{"compound": "tantalum niobium chromium carbide (Ta₄NbCr₃C₄)", "space_group": "Pm", "method": "SCAN", "average volume per atom [Å³ per atom]": 12.2}
{"compound": "L10 PdMn", "space_group": "P4/mmm", "method": "r2SCAN meta-GGA", "remark": "not the ground state", "average volume per atom [Å³ per atom]": 15.1, "lab value": "volume = 14.84 Å³/atom (diffraction)"}
{"compound": "tantalum niobium oxide (TaNbO₅)", "space_group": "Pmn2₁", "system": "-0.5% axial strain in the [010] direction", "method": "MACE-MPA-0 (machine-learned potential)", "average volume per atom [Å³ per atom]": 14.4}
{"compound": "strontium titanium tin oxide (Sr₂TiSnO₆)", "space_group": "I4/m", "system": "biaxial ε∥ = -1.5%, (100) plane", "method": "MACE-MPA-0 (machine-learned potential)", "average volume per atom [Å³ per atom]": 12.7}